DFT results

| Crystal | Symmetry | System | Theory | Remark | Result | experimental value |
|---|---|---|---|---|---|---|
| PtPdSi2 | Pmc21 | -0.75% uniaxial strain along [010] | MACE-MPA-0 (machine-learned potential) | - | E_strain 0.412 meV atom⁻¹; uniaxial stress (tension positive) -1.168 GPa | - |
| H2Na2OTe | Pm | ε_[010] = -1%, uniaxial | DFT (PBEsol) | - | maximum first-shell Na–neighbour separation r_max 2.636 Å; average Poisson strain 0.197 % | - |
| β1-AlCu3 | - | - | DFT (PBE) | - | cell volume per atom 12.6 Å^3/atom | - |
| wurtzite MgS | - | +1.6% (0001) biaxial strain | DFT (PBEsol) | - | lowest zone-center optical phonon frequency (negative if imaginary) 90.91 cm^-1; one-third of the trace of the high-frequency dielectric tensor 4.126; mean long-wavelength refractive index 2.031; birefringence Δn (ne − no) 0.034 | unstrained MgS (Fm-3m): refractive index 2.268 (at 589 nm, 298 K); unstrained MgS (rock-salt, Fm-3m): electronic permittivity 5.11 |
| PtSi | P213 | at the lattice parameters of CoSi | DFT (PBE) | - | density of states N(E) averaged over approximately EF ± 0.2 eV 0.246 states/eV per atom | - |
| LiTi3S6 | P-3m1 | - | PBE+D3(BJ) | - | ΔEf -1.51 eV/atom | - |
| O6SnSr2Zr | Fm-3m | - | r2SCAN meta-GGA | - | cell volume per atom 13.8 Å^3/atom | - |
| Ga2Ru2Th | I4/mmm | - | MS2 | - | cell volume per atom 17.7 Å^3/atom | - |
| Ni12SbSn3 | Pmm2 | - | DFT (PBEsol) | - | ΔEf -0.22 eV/atom | - |
| Mg5O6Zn | C2/m | - | r2SCAN+rVV10 | - | theoretical bandgap energy 4.32 eV | - |
| KO3Sb | Pnma | -1.2% (100) biaxial strain | PET-OMAD-S (machine-learned potential) | doubtful | E_strain 3.806 meV atom⁻¹; average in-plane stress (tensile positive) -4.102 GPa | - |
| fluorite O2Ti | Fm-3m | - | DFT (PBEsol) | - | electron effective mass 0.67 m_0 | O2Ti (anatase, I41/amd): electron mass 1 m_e (approximate) |
| SbNbO4 | Cmmm | at 12 GPa | DFT (PBEsol) | - | theoretical bandgap energy 0.00 eV | SbNbO4 (Pna21) at ambient pressure: band gap 3.1 eV (powder, diffuse reflectance) |
| Ba2H3Hf2N3 | P-4m2 | - | DFT (PBE) | - | ΔEf -0.92 eV/atom | - |
| S2W | P63/mmc | ε_[11-20] = +3%, uniaxial | r2SCAN meta-GGA | - | theoretical bandgap energy 0.97 eV | unstrained S2W (2H, P63/mmc): band gap 1.35 eV |
| tetragonal O2Zr | - | - | DFT-LDA | - | cell volume per atom 10.8 Å^3/atom | volume 11.13 Å³/atom (diffraction) |
| HfO8SiZn4 | I-4 | - | DFT (PBEsol) | - | cell volume per atom 12.4 Å^3/atom | - |
| layered perovskite O4Sr2Ti | - | pressurized to 10 GPa | rigid-ion Morse (force field) | - | lowest zone-center optical phonon frequency (negative if imaginary) 119.3 cm^-1 | - |
| Ba2N | R-3m | - | DFT (PBE) | - | ρ0λ within the basal plane 25.25 10⁻¹⁶ Ω m²; ρ0 × λ (∥ c) 126.9 10⁻¹⁶ Ω m² | - |
| S8SnTiW2 | P-6m2 | - | MACE-MPA-0 (machine-learned potential) | doubtful: it includes the strain energy of another functional's geometry | ΔEf -0.62 eV/atom | - |
| Y4AlGaN6 | Cm | - | r2SCAN meta-GGA | - | cell volume per atom 15.3 Å^3/atom | - |
| VSeTe | - | sheet | HSE06 hybrid DFT | doubtful | ionization potential (IP) 5.70 eV | - |
| IrCuAl2 | P4/mmm | - | PET-MAD-S 1.6 (machine-learned potential) | - | shear modulus (VRH average) 83.38 GPa; E_Hill 212.0 GPa; elastic stiffness constant C11 258.9 GPa; elastic stiffness constant C12 105.5 GPa; elastic stiffness constant C13 125.3 GPa; elastic stiffness constant C33 177.5 GPa | - |
| BaO6PbZr2 | Amm2 | - | DFT (PBE) | - | theoretical minimum direct band gap 3.790 eV | - |